Calculated properties

crystal, space group, case, theory, result, experiment
TaNb₂VO₁₀, Pm, under uniaxial strain of -1.5% in the [100] direction, r2SCAN+D3(BJ), lattice constant a 6.468 Å; lattice constant b 3.763 Å; lattice constant c 6.808 Å; density 5.789 g/cm³; mean distance to the nearest neighbour 1.816 Å; shortest distance from Ta to its first shell of neighbours 1.807 Å, -
HfVN2, Pmmm, -1.5% biaxial strain in the (001) plane, PBE, lattice constant a 3.052 Å; lattice constant b 3.088 Å; lattice constant c 4.401 Å; density 10.30 g/cm³; mean distance to the nearest neighbour 2.171 Å; shortest distance from N to its first shell of neighbours 2.171 Å, -
Ta3NbO10, Amm2, at 4.5 GPa, PBEsol, lattice constant a 7.024 Å; lattice constant b 7.016 Å; lattice constant c 9.259 Å; density 5.792 g/cm³; mean distance to the nearest neighbour 1.853 Å; shortest distance from Nb to its first shell of neighbours 1.843 Å, -
HfFe6Ga6, Immm, -, LDA, lattice constant a 4.863 Å; lattice constant b 8.113 Å; lattice constant c 8.362 Å; density 9.381 g/cm³; mean distance to the nearest neighbour 2.467 Å; shortest distance from Fe to its first shell of neighbours 2.419 Å, -
LaAu₃SiAl, P2/m, under uniaxial strain of -3% in the [100] direction, PBE, lattice constant a 5.241 Å; lattice constant b 4.506 Å; lattice constant c 5.645 Å; density 10.94 g/cm³; mean distance to the nearest neighbour 2.769 Å; shortest distance from La to its first shell of neighbours 3.180 Å, -
Mg2ZnO3, P-3m1, -2.4% uniaxial strain along [0001], PBE, lattice constant a 3.044 Å; lattice constant c 7.217 Å; density 4.645 g/cm³; mean distance to the nearest neighbour 2.119 Å; shortest distance from Zn to its first shell of neighbours 2.155 Å; longest distance from Zn to its first shell of neighbours 2.155 Å, -
Ga₄Te₃Se, P3m1, under uniaxial strain of +2% in the [0001] direction, r2SCAN+D3(BJ), lattice constant a 3.991 Å; lattice constant c 17.07 Å; density 5.224 g/cm³; mean distance to the nearest neighbour 2.524 Å; shortest distance from Se to its first shell of neighbours 2.535 Å; longest distance from Se to its first shell of neighbours 2.535 Å, -
HfZr₂N₃, P6̄m2, -, PBEsol, lattice constant a 3.149 Å; lattice constant c 16.28 Å; density 9.576 g/cm³; mean distance to the nearest neighbour 2.262 Å, -
Si, C2/m, +1.2% uniaxial strain along [100], PBEsol, lattice constant a 13.96 Å; lattice constant b 3.839 Å; lattice constant c 6.304 Å; density 2.224 g/cm³; mean distance to the nearest neighbour 2.339 Å; shortest distance from Si to its first shell of neighbours 2.314 Å, "unstrained Si (Fd-3m): density = 2.3 g/cm³ (298 K, rounded value)"
ε-FeSi, -, pressure: 8 GPa, PBE, lattice constant a 4.414 Å; density 6.482 g/cm³; mean distance to the nearest neighbour 2.267 Å; shortest distance from Si to its first shell of neighbours 2.267 Å; longest distance from Si to its first shell of neighbours 2.735 Å; change in volume -3.322 %, "FeSi (P213) at ambient pressure: a = 4.483 Å, density = 6.1 g/cm³ (300 K)"
MnZrO₃, R3c, -, PBE+U, lattice constant a 5.453 Å; lattice constant c 14.60 Å, -
FeB₂SnO₆, P1̄, -, PBE+U, lattice constant a 4.785 Å; lattice constant b 4.801 Å; lattice constant c 5.826 Å, -